At the DFT (r2SCAN) level, Ag2In (P-62m) shows a cell length a of 8.086 Å and a unit-cell parameter c of 3.027 Å.
According to DFT (r2SCAN), substitutional Ga on the Cd site (GaCd) (site 1 of 5) in ordered Cd0.625Zn0.375S0.375Se0.625 (P3m1) (5% Ga) has a cell length a of 4.120 Å, a unit-cell parameter c of 27.39 Å, an average bond length at the dopant site (4 nearest neighbors) of 2.427 Å and a lattice volume change on a per-atom basis of -0.084 %.
According to DFT-PBEsol, substitutional Se on the Ti site (SeTi) in orthorhombic BaTiO3 (1 in 6) has a cell length a of 4.030 Å, a b-axis lattice constant of 5.688 Å, a unit-cell parameter c of 5.729 Å, an average bond length at the dopant site (6 nearest neighbors) of 2.098 Å and a lattice volume change on a per-atom basis of 3.502 %.
At the DFT (r2SCAN) level, Ga3Al3P4As2 (Cm) shows a cell length a of 14.53 Å, a b-axis lattice constant of 3.903 Å and a unit-cell parameter c of 9.324 Å.
According to DFT (r2SCAN), Mo1 Ta2 V3 (R-3m) has a cell length a of 5.098 Å and a unit-cell parameter c of 12.33 Å.
At the DFT (r2SCAN) level, Cu6Zn5Ge (P2/m) shows a cell length a of 4.455 Å, a b-axis lattice constant of 5.342 Å, a unit-cell parameter c of 6.590 Å, a ρ_calc of 8.539 g/cc, a mean nearest-neighbour distance of 2.561 Å and an angle between the a and c axes of the conventional cell of 104.5 degrees.
According to DFT (r2SCAN), substitutional Si on the P site (SiP) in Mg3 O14 P2 Pb3 Te1 (P321) (1 in 4) has a cell length a of 8.418 Å, a unit-cell parameter c of 5.212 Å, an average bond length at the dopant site (4 nearest neighbors) of 1.633 Å and a lattice volume change on a per-atom basis of -0.278 %.
At the r2SCAN+D3(BJ) level, substitutional Na on the Ta site (NaTa) (site 2 of 2) in 4Hb-TaS2 (1 in 12) shows a cell length a of 3.385 Å, a unit-cell parameter c of 23.46 Å, an average bond length at the dopant site (6 nearest neighbors) of 2.674 Å and a lattice volume change on a per-atom basis of 1.333 %.
According to DFT (r2SCAN), ordered Ta0.6Nb0.4C (Immm) has a cell length a of 3.158 Å, a b-axis lattice constant of 4.475 Å and a unit-cell parameter c of 15.80 Å.
According to DFT (r2SCAN), Ni3Sn2In (Cmcm) has a cell length a of 11.89 Å, a b-axis lattice constant of 6.843 Å, a unit-cell parameter c of 5.049 Å, a ρ_calc of 8.541 g/cc, a mean nearest-neighbour distance of 2.566 Å and an average distance between In and its 6 nearest neighbours of 2.646 Å.
According to DFT (r2SCAN), LaRhGa5 (P4/mmm) has a cell length a of 4.400 Å and a unit-cell parameter c of 7.023 Å.
At the DFT (r2SCAN) level, substitutional P on the O site (PO) (site 4 of 4) in Dion–Jacobson CsBiNb2O7 (1 in 28) shows a cell length a of 11.61 Å, a b-axis lattice constant of 5.507 Å, a unit-cell parameter c of 5.584 Å, an average bond length at the dopant site (2 nearest neighbors) of 2.422 Å and a lattice volume change on a per-atom basis of 3.857 %.
According to DFT (r2SCAN), B2 TiCo (Pm-3m) has a cell length a of 2.988 Å. Experimentally, it has a = 2.991 Å.
According to DFT (r2SCAN), Zr3AlC2 MAX phase has a cell length a of 3.336 Å and a unit-cell parameter c of 19.93 Å. When it is measured, a = 3.329, c = 20.011 Å (312 MAX phase, ceramic, XRD).
At the DFT (r2SCAN) level, substitutional B on the C site (BC) (site 3 of 3) in C3 N1 Ta6 (R3) (1 in 12) shows a cell length a of 5.417 Å, a unit-cell parameter c of 15.01 Å, an average bond length at the dopant site (6 nearest neighbors) of 2.224 Å and a lattice volume change on a per-atom basis of 0.432 %.
According to DFT (r2SCAN), substitutional Ga on the Mn site (GaMn) in orthorhombic MnAl6 (1 in 4) has a cell length a of 7.478 Å, a b-axis lattice constant of 6.566 Å, a unit-cell parameter c of 8.757 Å, an average bond length at the dopant site (10 nearest neighbors) of 2.692 Å and a lattice volume change on a per-atom basis of 2.765 %.
At the DFT-PBEsol level, substitutional Si on the Ga site (SiGa) in β-CoGa (1 in 16) shows a cell length a of 2.835 Å, an average bond length at the dopant site (8 nearest neighbors) of 2.390 Å and a lattice volume change on a per-atom basis of -0.489 %.
At the DFT (r2SCAN) level, Cu1 Nb1 Pt1 (P-6m2) shows a cell length a of 4.345 Å and a unit-cell parameter c of 2.722 Å.
At the DFT (r2SCAN) level, Cu1 Rh8 (I4/mmm) shows a cell length a of 8.026 Å, a unit-cell parameter c of 3.789 Å, a ρ_calc of 12.07 g/cc, a mean nearest-neighbour distance of 2.664 Å and a smallest interatomic separation of 2.659 Å.
According to DFT (r2SCAN), substitutional Ba on the K site (BaK) in B1 Be2 F2 K1 O3 (R32) (1 in 4) has a cell length a of 4.436 Å, a unit-cell parameter c of 19.25 Å and a lattice volume change on a per-atom basis of 4.787 %.
According to DFT (r2SCAN), Cd1 Cl6 Na2 Pb1 (R3) has a cell length a of 6.990 Å and a unit-cell parameter c of 18.86 Å.
According to DFT (r2SCAN), substitutional C on the N site (CN) (next to 6 Nb) in Mo1 N4 Nb3 (P-6m2) (1 in 16) has a cell length a of 2.957 Å, a unit-cell parameter c of 11.11 Å, an average bond length at the dopant site (6 nearest neighbors) of 2.194 Å and a lattice volume change on a per-atom basis of 0.189 %.
According to DFT (r2SCAN), C2 Ge1 Nb1 (P3m1) has a cell length a of 3.303 Å and a unit-cell parameter c of 22.27 Å.
According to DFT (r2SCAN), In substituting for Ge (next to 2 Ge, 2 Ta and 7 V) in Ta3V7Ge6 (P-62m) (1 in 12) has a cell length a of 7.434 Å, a unit-cell parameter c of 4.968 Å, an average bond length at the dopant site (11 nearest neighbors) of 2.759 Å and a lattice volume change on a per-atom basis of 1.529 %.
At the DFT-PBEsol level, substitutional Zr on the Sc site (ZrSc) (next to 1 Co and 7 Ir) in Co1 Ir2 Sc3 (P-3m1) (16.7% Zr) shows a cell length a of 4.499 Å, a unit-cell parameter c of 10.98 Å, an average bond length at the dopant site (8 nearest neighbors) of 2.747 Å and a lattice volume change on a per-atom basis of 1.877 %.
According to DFT (r2SCAN), substitutional O on the N site (ON) (site 2 of 8) in ordered In0.125Al0.875N (Pm) (1 in 16) has a cell length a of 5.489 Å, a b-axis lattice constant of 3.156 Å, a unit-cell parameter c of 10.28 Å, an average bond length at the dopant site (4 nearest neighbors) of 2.024 Å and a lattice volume change on a per-atom basis of 1.229 %.
According to DFT (r2SCAN), substitutional As on the Ti site (AsTi) in geikielite (MgTiO3) (1 in 8) has a cell length a of 5.059 Å, a unit-cell parameter c of 13.88 Å, an average bond length at the dopant site (6 nearest neighbors) of 2.007 Å and a lattice volume change on a per-atom basis of 0.303 %.
At the hybrid DFT (HSE06) level, substitutional Au on the W site (AuW) in Ca1 O4 W1 (I41/a) (1 in 8) shows a cell length a of 5.277 Å, a unit-cell parameter c of 11.49 Å, an average bond length at the dopant site (4 nearest neighbors) of 1.894 Å and a lattice volume change on a per-atom basis of 1.334 %.
At the DFT (r2SCAN) level, Ta substituting for Nb (next to 13 Nb and 1 Pd) in Nb2Pd (P4/nmm) (1 in 16) shows a cell length a of 3.304 Å, a unit-cell parameter c of 9.342 Å, an average bond length at the dopant site (14 nearest neighbors) of 3.028 Å and a lattice volume change on a per-atom basis of -0.010 %.
At the DFT (r2SCAN) level, Ni substituting for Al (site 2 of 2) in MgZr12Al3 (P4/mmm) (1 in 6) shows a cell length a of 4.387 Å, a unit-cell parameter c of 17.57 Å, an average bond length at the dopant site (12 nearest neighbors) of 3.073 Å and a lattice volume change on a per-atom basis of -0.812 %.
At the DFT (r2SCAN) level, Al1 In1 Te3 (P21/c) shows a cell length a of 7.517 Å, a b-axis lattice constant of 8.244 Å, a unit-cell parameter c of 13.48 Å, a ρ_calc of 4.978 g/cc, a mean nearest-neighbour distance of 2.665 Å and an angle between the a and c axes of the conventional cell of 123.0 degrees.
At the DFT-PBEsol level, CoSe2 (Fd-3m) shows a cell length a of 9.554 Å, a ρ_calc of 6.608 g/cc, a mean nearest-neighbour distance of 2.336 Å and a smallest interatomic separation of 2.336 Å. Experimentally, CoSe2 (Pa-3) has a density of 7.1618 g/cm³ (300 K).